- SnTe (P6$_{3}$/mmc), wurtzite starting geometry: r2SCAN V/N 40.4 A^3/atom [observed: SnTe (Fm-3m): volume 31.45 Å³/atom (diffraction)]
- AlS, nanosheet, at the lattice parameters of GaS: HSE06@PBE computed band-gap energy 2.92 eV
- L12 Al$_{3}$Lu, (001) in-plane biaxial strain of +2%, no out-of-plane cell relaxation: WC D(E) averaged from about 0.2 eV below to about 0.2 eV above E$_{F}$ 0.357 states/eV per atom
- Pb3ZrHf2O9 (P4/mmm): HSE06 computed band-gap energy 3.50 eV
- AlC$_{4}$SiTi$_{6}$ (P$\bar{6}$m2), ε_[11$\bar{2}$0] = -3%, uniaxial: PET-OMAD-S (machine-learned potential) V/N 11.9 A^3/atom
- LaNaO$_{6}$Sn$_{2}$ (I$\bar{4}$2m): PBEsol V/N 12.9 A^3/atom
- Cl$_{3}$HRb$_{4}$ (P4/mmm): PBEsol lowest q = 0 optical phonon frequency ν$_{opt}$ (minus sign if imaginary) 27.88 cm⁻¹, direction-averaged optical dielectric constant 2.503, mean long-wavelength refractive index 1.582, n$_{e}$ − n$_{o}$ -0.006
- InO$_{4}$Sb (P3$_{1}$21): vdW-DF-cx (remark: doubtful: it includes the strain energy of another functional's geometry) E$_{f}$ -1.10 eV per atom
- Ru$_{2}$Si (P$\bar{6}$2m): MACE-MPA-0 (machine-learned potential) E$_{f}$ -0.28 eV per atom
- FePS$_{4}$, nanosheet: PBE VBM depth below vacuum 5.26 eV
- GdScO3 (Pnma), -0.5% biaxial strain in the (001) plane: PBE unit-cell parameter a 5.755 Å, lattice constant b 7.985 Å, cell length c 5.538 Å, density 6.531 g/cm^3, average nearest-neighbor distance ⟨d$_{NN}$⟩ 2.140 Å, shortest bond length from Sc to its first coordination sphere 2.099 Å [observed: GdScO3 (orthorhombic perovskite, Pnma): a = 5.745, b = 7.931, c = 5.481 Å (Pnma setting, powder X-ray diffraction, on the paper's own axes); unstrained GdScO3 (perovskite, Pnma): density 6.638 g/cm³ (from unit-cell volume)]
- ordered Mg$_{0.8}$Zn$_{0.2}$S (C2/m): PBE CBM effective mass 0.36 m0
- RbWN2F (P4/mmm): PBEsol V/N 13.4 A^3/atom
- ordered Nb$_{0.5}$Ta$_{0.5}$Mo (P4/mmm): PET-OMAD-S (machine-learned potential) (remark: without LO-TO splitting) top zone-centre optical mode 244 cm⁻¹
- NbSSe$_{5}$Sn$_{2}$, nanosheet, biaxially strained in plane by -1%: PBE D(E) averaged from about 0.2 eV below to about 0.2 eV above E$_{F}$ 0.219 states/eV per atom, strain energy 1.988 meV atom⁻¹, avg. in-plane σ$_{2D}$ (tension > 0) -0.717 N/m
- Pt2Ru3 (I4/mmm), on the lattice of Pt2Ni3: r2SCAN D(E) averaged from about 0.2 eV below to about 0.2 eV above E$_{F}$ 0.997 states/eV per atom
- ordered InSe$_{0.5}$S$_{0.5}$ (Amm2): PET-OMat-S+D3(BJ) (machine-learned potential) energy relative to the Pm ordering 2.939 meV atom⁻¹
- Ge2SiC (P3m1), +3% biaxial strain in the (0001) plane: RPBE (remark: doubtful) D(E) averaged from about 0.2 eV below to about 0.2 eV above E$_{F}$ 0.087 states/eV per atom
- Sn$_{2}$V (P6$_{4}$22), ε_[0001] = +1.2%, uniaxial: PBEsol computed band-gap energy 0.00 eV
- F$_{18}$MnNa$_{6}$V$_{2}$ (P1): r2SCAN largest local spin magnetic moment μ$_{spin}$ 2.840 Bohr magnetons
- MgPbS$_{2}$ (Pmmn): MACE-MPA-0 (machine-learned potential) V/N 22.6 A^3/atom
- rutile SnO2 (P42/mnm), +2% uniaxial strain along [001]: SevenNet-l3i5+D3(BJ) (machine-learned potential) (remark: without LO-TO splitting) top zone-centre optical mode 740 cm⁻¹ [observed: unstrained SnO2 (P42/mnm): highest zone-centre phonon 781 cm⁻¹ (Raman)]
- 8H-CSi, ε_[11$\bar{2}$0] = -0.75%, uniaxial: HSE06 computed lowest direct bandgap 3.830 eV [observed: unstrained CSi (3C, F-43m): smallest direct gap 6.0 eV (298 K)]
- Al$_{2}$O$_{3}$ (R$\bar{3}$), -4.5% (0001) biaxial strain: PBE V/N 8.6 A^3/atom [observed: unstrained Al2O3 (R-3c): volume 8.47 Å³/atom (diffraction)]